First-principles data

C14 Ta₂Ni₃Si was studied in PBE, where its net magnetization equals 0.00 μB/atom.

Within r²SCAN, W9In (space group P4/mmm) is found to have a bulk modulus K of 262 GPa.

Ta₄Re₂GeB (space group P4/mmm, tetragonal) was studied in r²SCAN, where its net magnetization equals 0.00 μB/atom.

Within r²SCAN, lead scandium antimonate (Pb₂ScSbO₆) (space group Fm3̄m, cubic) is found to have a density of 8.44 g/cm3, an energy above the convex hull of competing phases of 36 meV atom⁻¹ and a cohesive energy of 4.97 eV atom⁻¹.

Within PBE, Cs₄S (space group P6₃/mmc, hexagonal) is found to have a density of 2.07 g/cm3, an energy above the convex hull of competing phases of 39 meV atom⁻¹, a cohesive energy of 1.76 eV atom⁻¹ and a total density of states (TDOS) at EF of 0.24 per eV per atom.

Within HSE06, RbTaSe₃ (space group Cmc2₁, orthorhombic) is found to have a computed direct band gap of 0.07 eV.

Within r²SCAN, Mn₆BeB₂H (space group Fmmm, orthorhombic) is found to have a net magnetization of 0.00 μB/atom.

Within PBE, LuCuGe (space group P6₃mc, hexagonal) is found to have an E_f of -0.64 eV atom⁻¹.

double perovskite Cs2AgInBr6 (space group Fm-3m) was studied in HSE06, where its computed direct band gap equals 1.34 eV. Measurements on it find an optical gap of 2.36 eV (powder, diffuse reflectance).

Within r²SCAN+rVV10, Na₂MgGeTe₄ (space group I4̄2m, tetragonal) is found to have an E_f of -0.72 eV atom⁻¹.

Within r²SCAN, EuH2 (space group Pnma) is found to have a largest atomic magnetic moment of 6.60 Bohr magnetons, a magnetization of 2.04 T and an energy of the lowest non-ferromagnetic order relative to the ferromagnetic state of 14 meV per magnetic atom.

Within r²SCANh, tetragonal perovskite potassium niobium oxide is found to have a computed energy band gap of 2.79 eV.